Computed values

Sn₄KCs₃P₄ (space group P6₃mc) / r²SCAN / shear modulus: 18 GPa / Young's modulus E: 46 GPa
CaCu4Al (space group Cmmm) / r²SCAN / shear modulus: 44 GPa / Young's modulus E: 114 GPa
La₄O₄TeSe (space group P3̄m1) / r²SCAN / shear modulus: 48 GPa / Young's modulus E: 123 GPa
Zr₂CN (space group R3̄m) / PBEsol / shear modulus: 181 GPa / Young's modulus E: 439 GPa
Cd₈K₁₆OTe₁₅ (space group Pmc2₁) / r²SCAN+rVV10 / shear modulus: 7 GPa / Young's modulus E: 19 GPa
Bi₂Sr₄O₉ (space group P2₁/c) / r²SCAN / shear modulus: 51 GPa / Young's modulus E: 131 GPa
BaCuO₂ (barium cuprate) (space group Cmcm) / r²SCAN+U / shear modulus: 36 GPa / Young's modulus E: 95 GPa
V₃Li₁₆S₁₁ (space group R3̄m) / r²SCAN+rVV10 / shear modulus: 41 GPa / Young's modulus E: 99 GPa
cubic boron nitride / r²SCAN+D4 / shear modulus: 408 GPa / Young's modulus E: 912 GPa; vs measured: shear modulus 399 GPa (zincblende, single crystal, Brillouin scattering), Young's modulus 900 GPa (cubic)
GaTa₄C₂ (space group Cmcm) / r²SCAN / shear modulus: 113 GPa / Young's modulus E: 294 GPa
Al₂TiGe (space group I4/mmm) / r²SCAN / shear modulus: 70 GPa / Young's modulus E: 175 GPa
In₂Pt₂K (space group I4/mmm) / r²SCAN+rVV10 / shear modulus: 20 GPa / Young's modulus E: 50 GPa
SnK₂CsBS₅ (space group C2/c) / r²SCAN+rVV10 / shear modulus: 10 GPa / Young's modulus E: 26 GPa
Ga₃Mg₆Li₂NaTe₁₂ (space group I4̄2m) / r²SCAN+rVV10 / shear modulus: 12 GPa / Young's modulus E: 32 GPa
Ni2RhPt (space group P4/mmm) / r²SCAN / shear modulus: 98 GPa / Young's modulus E: 257 GPa
Re₂NiZn₂TeO₁₄ (space group P3̄1c) / r²SCAN+rVV10 / shear modulus: 36 GPa / Young's modulus E: 92 GPa
Ba2SrFe2TiO8 (space group P4/mmm) / r²SCAN+U / shear modulus: 84 GPa / Young's modulus E: 211 GPa
CoMnB₂ (space group Amm2) / r²SCAN / shear modulus: 164 GPa / Young's modulus E: 400 GPa
Sr32RhSn16 (space group Im-3m) / r²SCAN / shear modulus: 18 GPa / Young's modulus E: 44 GPa
NaCu5S3 (space group P6322) / r²SCAN / shear modulus: 25 GPa / Young's modulus E: 64 GPa
perovskite barium zirconium trisulfide (space group Pnma) / r²SCAN+rVV10 / shear modulus: 36 GPa / Young's modulus E: 95 GPa; vs measured: Young's modulus 84.2 GPa (single crystal, nanoindentation)
Hf₂CI₂ (space group P3̄m1) / r²SCAN+rVV10 / shear modulus: 36 GPa / Young's modulus E: 89 GPa
Mg2AgIn (space group P4/mmm) / r²SCAN / shear modulus: 14 GPa / Young's modulus E: 38 GPa
Ir₂PbO₆ (space group P3̄1m) / r²SCAN / shear modulus: 44 GPa / Young's modulus E: 114 GPa
Mo₃TaSe₂S₆ (space group Pmm2) / r²SCAN+rVV10 / shear modulus: 36 GPa / Young's modulus E: 89 GPa
KPt8Si8 (space group P422) / r²SCAN / shear modulus: 54 GPa / Young's modulus E: 142 GPa
AlZn₂LaSi (space group Imm2) / r²SCAN+rVV10 / shear modulus: 56 GPa / Young's modulus E: 137 GPa
Ti4CoBe3 (space group R-3m) / r²SCAN / shear modulus: 73 GPa / Young's modulus E: 185 GPa
BaSc2Zr2C3 (space group P21/m) / r²SCAN / shear modulus: 25 GPa / Young's modulus E: 63 GPa
AuGe₁₆F₃₁ (space group P1) / r²SCAN+D4 / shear modulus: 8 GPa / Young's modulus E: 21 GPa
AlSr₃HO₄ (space group I4/mcm) / r²SCAN / shear modulus: 60 GPa / Young's modulus E: 149 GPa
Sc₃K₃Te₂Se₄ (space group P3̄m1) / r²SCAN+rVV10 / shear modulus: 27 GPa / Young's modulus E: 67 GPa